First-principles data

| crystal | space group | case | expt. | functional | remark | result |
|---|---|---|---|---|---|---|
| cassiterite (SnO$_{2}$) | - | with r2SCAN cell and atomic positions | band gap 3.8 eV (rutile, powder, UV-vis-NIR diffuse reflectance) | G0W0 from r²SCAN | - | calculated direct band gap 3.31 eV |
| MnCoNiLi$_{3}$O$_{6}$ | C2, No. 5 | - | - | PBEsol | - | calculated direct band gap 0.81 eV |
| alpha-KHF$_{2}$ | - | - | highest zone-centre phonon 1450 cm⁻¹ (infrared absorption between 90 and 293 K) | r2SCAN | without LO-TO splitting | ω$_{max}$(Γ) 1365 cm⁻¹ |
| Sb$_{5}$O$_{7}$I | P2$_{1}$/c, No. 14 | - | volume 19.20 Å³/atom (diffraction) | PBEsol | it relaxed far from the starting structure | volume 18.6 Å³ per atom |
| full-Heusler Pd$_{2}$LiGe | - | - | a = 6.008 Å (Heusler L21, 300 K, powder XRD) | RPBE | - | a 6.138 Å |
| marokite (Mn$_{2}$CaO$_{4}$) | - | - | - | r2SCAN | - | formation energy from the elements -2.51 eV atom⁻¹ |
| modified-fluorite RuO$_{2}$ | - | - | C44 144 GPa (Brillouin scattering) | revTPSS | - | C$_{33}$ 482 GPa; C$_{44}$ 164 GPa; C$_{66}$ 164 GPa |
| Ru$_{2}$Ge$_{3}$ | P-4c2, No. 116 | with r2SCAN cell and atomic positions | band gap 0.34 eV (tetragonal high-temperature phase, high-temperature phase, gap derived from resistivity, resistivity vs temperature) | r²SCANh | - | calculated E$_{g}$ 0.86 eV |
| rock-salt MgO | - | - | highest zone-centre phonon 396 cm⁻¹ (rocksalt, single crystal, 300 K, infrared spectroscopic ellipsometry) | optB86b-vdW | without LO-TO splitting | ω$_{max}$(Γ) 386 cm⁻¹ |
| Fe$_{2}$SrAs$_{2}$ | I4/mmm, No. 139 | - | highest zone-centre phonon 264 cm⁻¹ (tetragonal ThCr2Si2 type, 300 K, polarized Raman scattering) | PBE+D3 | without LO-TO splitting | ω$_{max}$(Γ) 299 cm⁻¹ |
| Cs$_{3}$As | P6$_{3}$cm, No. 185 | - | - | B3LYP | - | calculated E$_{g}$ 0.62 eV |
| Al$_{2}$FeO$_{4}$ | Fd-3m, No. 227 | - | C44 133.5 GPa (single crystal, MHz ultrasonics) | r2SCAN | - | C$_{33}$ 277 GPa; C$_{44}$ 116 GPa; C$_{66}$ 116 GPa |